Computed values

SevenNet-0 (machine-learned potential) gives HfTi$_2$VS$_8$ in Pmmm (biaxially strained by +1% in the (100) plane) an E$_{strained}$ − E$_{unstrained}$ of 1.429 meV/atom and an avg. in-plane stress (+ = tension) of 1.129 GPa.

SevenNet-0 (machine-learned potential) gives Ge$_5$HfN$_8$ in F$\bar{4}$3m a wavenumber of the lowest-lying optical phonon at the Brillouin zone centre (negative if imaginary) of 132.6 1/cm.

DFT (PBE) gives MgZn$_2$O$_3$ in P$\bar{3}$m1 (under an applied pressure of 3 GPa) (remark: without LO-TO splitting) a maximum zone-center phonon frequency (no LO-TO splitting) of 554 1/cm.

AM05 gives Hf$_2$Ag in I4/mmm (biaxially strained by +3% in the (001) plane) a calculated VBM–CBM gap of 0.0 eV.

r2SCAN meta-GGA gives MoCoZn$_2$ in P4/mmm (shear strain of +6.75% between the [001] and [110] directions) a net magnetization of 0.5 μB/atom.

Experiment gives BeH2 (Ibam) a volume of 8.09 Å³/atom (diffraction). DFT (PBEsol) gives BeH$_2$ in P3$_1$21 a volume of 7 Å3/atom.

DFT (PBEsol) predicts that Hf$_2$ZrTiO$_8$ in C222 has a cell parameter a of 5.552 Å, a cell length b of 10.32 Å, a c-axis lattice parameter of 5.561 Å, a D$_{calc}$ of 6.507 g/cm3, a ⟨d$_{NN}$⟩ of 2.000 Å and a min. Ti–1NN distance of 1.952 Å.

Experimentally, WO3 (P21/c) has a = 7.297, b = 7.528, c = 7.68 Å (monoclinic, powder, P21/n setting, XRD Rietveld refinement, on the paper's own axes) and a density of 7.16 g/cm³. DFT (PBE) predicts that monoclinic WO$_3$ in P2$_1$/c has a cell parameter a of 7.740 Å, a cell length b of 7.552 Å, a c-axis lattice parameter of 7.859 Å, a D$_{calc}$ of 6.705 g/cm3, a ⟨d$_{NN}$⟩ of 1.820 Å and a β (conventional cell) of 90.00 °.

DFT-LDA predicts that Cu$_2$S in P4$_3$2$_1$2 (+1% strain along the [110] axis, no transverse cell relaxation) has an electron band mass of 0.25 m₀.

Experiment gives unstrained CuAlSe2 (chalcopyrite, I-42d) an electronic permittivity of 6.3 (from refractive index squared) and a refractive index of 2.6. DFT (PBEsol) predicts that chalcopyrite CuAlSe$_2$ (biaxially strained by +3% in the (001) plane) (remark: doubtful) has a mean high-frequency relative permittivity of 8.421 and a zero-frequency electronic refractive index (directional average) of 2.902.

DFT (PBE) predicts that TiO$_2$-B (+3.6% uniaxial deformation along [001]) has an E$_{strained}$ − E$_{unstrained}$ of 7.451 meV/atom and a uniaxial stress (tension positive) of 5.031 GPa.

PBE+D3(BJ) gives ZrCl$_4$ in P2/c a ⟨d$_{NN}$⟩ (Zr site, 6-fold coordination) of 2.501 Å.

DFT (PBEsol) gives FeCo3Ni3Ge in P4mm (-1.2% uniaxial strain along [100]) a c-axis lattice parameter of 6.987 Å, a D$_{calc}$ of 9.328 g/cm3, a ⟨d$_{NN}$⟩ of 2.444 Å, a min. Ge–1NN distance of 2.476 Å, a largest Ge–ligand distance in the first coordination shell of 2.514 Å and a mean transverse strain ε$_{trans}$ of 0.472 %.

DFT (PBE) gives IrMn in P4/mmm (remark: not the ground state) a N(E) within ~0.2 eV of E$_F$ of 0.996 states/eV per atom, an avg. Fermi velocity v$_F$ of 4.889 10⁵ m/s, an electron spin polarization in an energy window around E$_F$ of 16.25 %, a G$_{Hill}$ of 185.5 GPa, a Young's modulus E in the Hill approximation of 454.0 GPa and an elastic stiffness constant C$_{11}$ of 586.0 GPa.

Experiment gives unstrained MgSiO3 (R-3) a highest zone-centre phonon of 802 cm⁻¹ (powder, 293 K, Raman spectroscopy). PET-OMat-S (machine-learned potential) gives akimotoite (MgSiO$_3$) in R$\bar{3}$ (+2% uniaxial deformation along [0001]) (remark: without LO-TO splitting) a maximum zone-center phonon frequency (no LO-TO splitting) of 747 1/cm.

r2SCAN meta-GGA gives an atomically thin sheet of SnBiSbTe$_4$ (under an in-plane biaxial strain of +3%) (remark: doubtful) an IP of 5.4 eV.